Calculated properties

With hybrid DFT (HSE06), we obtain for cubic In₃GaP₄ in P4̄3m a calculated bandgap energy of 1.64 eV. When In0.75Ga0.25P (P63mc) is measured, the band gap is 1.6 eV (nanostructure, 10 K, photoluminescence assigned to band-to-band emission).
With r2SCANh, we obtain for triclinic Zr₃Mo₈SiO₃₂ in P1 (no spin) a calculated bandgap energy of 3.89 eV.
Calculations on orthorhombic AgAlTeS in I2₁2₁2₁ with hybrid DFT (HSE06) yield a calculated bandgap energy of 1.93 eV.
With r2SCANh, we obtain for tetragonal Ag₆GeO₄(SO₄) in I4₁/amd a calculated bandgap energy of 0.68 eV.
Calculations on rhombohedral LiInS₂ in R3̄m with G0W0 with spin-orbit coupling yield a calculated bandgap energy of 3.04 eV. In the lab, LiInS2 (orthorhombic wurtzite-type (beta-NaFeO2 type), Pna21) shows a band gap of 3.72 eV (single crystal, 80 K, optical absorption edge).
Calculations on monoclinic Sr₂MgWO₆ in C2/m with DFT (r2SCAN) yield a calculated bandgap energy of 3.45 eV. In experiments on Sr2MgWO6 (phase not stated), the optical gap is 3.6 eV (absorption onset, approximate).
Calculations on monoclinic BaBiO₂(NO₃) in Cm with hybrid DFT (HSE06) yield a calculated bandgap energy of 3.25 eV.
With hybrid DFT (HSE06), we obtain for rhombohedral Li₄Zr₃S₈ in R3̄m a calculated bandgap energy of 1.40 eV.
With GW (G₀W₀@r2SCAN), we obtain for orthorhombic TaNb₂O₇F in Cmmm (start: r²SCAN) a calculated bandgap energy of 3.38 eV.
Calculations on orthorhombic Bi₄Se₃S₃ in Pmc2₁ with DD-r2SCANH with spin-orbit coupling yield a calculated bandgap energy of 1.13 eV.
With r2SCANh, we obtain for triclinic HfTi₇O₁₆ in P1 a calculated bandgap energy of 3.73 eV.
Calculations on CuPt-ordered Ga₂AsP in R3m with an optimally tuned hybrid with spin-orbit coupling yield a calculated bandgap energy of 1.84 eV. Experimentally, GaP0.5As0.5 (alloy, F-43m) has a band gap of 2.05 eV.
With r2SCAN+rVV10, we obtain for monoclinic MgSc₂Te₄ in C2/m a calculated bandgap energy of 0.83 eV.
With hybrid DFT (HSE06), we obtain for trigonal ZnZrCl₆ in P3̄1c a calculated bandgap energy of 4.61 eV.
With hybrid DFT (HSE06), we obtain for Ge4SiS6 in Cc a calculated bandgap energy of 2.16 eV.
With r2SCANh, we obtain for Ga7AlO12 in P-1 a calculated bandgap energy of 4.24 eV.
Calculations on tetragonal Sc₃C₄ in P4/mnc with revTPSS yield a calculated bandgap energy of 0.00 eV.
Calculations on orthorhombic Ba₄In₆O₁₃ in Iba2 with r2SCAN+rVV10 yield a calculated bandgap energy of 0.82 eV.
Calculations on tetragonal Sr₄Nb₃O₁₀ in I4/mmm with r2SCAN+rVV10 yield a calculated bandgap energy of 0.00 eV.
Calculations on hexagonal TaOsSi in P6̄2m with DFT (r2SCAN) yield a calculated bandgap energy of 0.00 eV.
Calculations on Ba(ClO3)2 in Fdd2 with hybrid DFT (HSE06) yield a calculated bandgap energy of 7.28 eV.
Calculations on monoclinic La₄Al₂O₉ in P2₁/c with hybrid DFT (HSE06) yield a calculated bandgap energy of 5.74 eV.
With GW (G₀W₀@r2SCAN), we obtain for trigonal Mo₂TeSe₃ in P3m1 (start: r²SCAN) a calculated bandgap energy of 1.05 eV. In experiments on Mo2TeSe3 (alloy, P63/mmc), the optical gap is 1.42 eV (1 layer, photoluminescence peak).
With DFT (r2SCAN), we obtain for cubic Ce₃Te₄ in I4̄3d a calculated bandgap energy of 0.00 eV.